DFT results

Compound  Space group  Case  lab value  Functional  Remark  Result
LaTi7O12  Im-3  on the lattice of LaMn7O12  -  r2SCAN  -  density of states within about 0.4 eV of the Fermi energy 0.498 states/eV per atom; electron spin polarization in an energy window around E_F 74.09 %; highest spin moment of any atom 1.207 μB
GaAs₅Se₆Te₃  P3m1  -  -  r²SCAN+D3(BJ)  -  E_f -0.08 eV per atom
Ta₂RuN₃  P-6  -  -  PBEsol  -  volume per atom 11.1 Å³ per atom
Mn3NiAl4  Pmmm  -  -  r2SCAN  -  volume per atom 13.3 Å³ per atom
La₂ZnPtO₆  C2/m  -  -  MACE-MPA-0 (machine-learned potential)  -  E_f -2.34 eV per atom
MnFeCo₂Si₂  Pmc2₁  -  -  r2SCAN  -  density of states within about 0.4 eV of the Fermi energy 0.523 states/eV per atom; electron spin polarization in an energy window around E_F -49.73 %; highest spin moment of any atom 3.220 μB
TaRh  P2₁/m  -  -  PBEsol  -  K_0 250 GPa
C₄HClN₂S₂  P2₁/c  -  volume = 16.40 Å³/atom (100 K, diffraction)  r²SCAN+D3(BJ)  -  volume per atom 16.2 Å³ per atom
TiSi₃TaC₅  P3m1  -  -  LDA  doubtful: it includes the strain energy of another functional's geometry  E_f -0.07 eV per atom
Ti₃Ru₅Al₂  P4/mmm  -  -  r2SCAN  -  volume per atom 14.0 Å³ per atom
Pb₃CdSe₄  I4/mmm  I4mm ordered phase  -  PET-OMat-S (machine-learned potential)  -  ΔE vs. P4/mmm order 2.915 meV atom⁻¹
BaNdMn2O5  P4/mmm  -  -  r2SCAN  -  density of states within about 0.2 eV of the Fermi energy 0.123 states/eV per atom; electron spin polarization in an energy window around E_F 95.14 %; highest spin moment of any atom 4.048 μB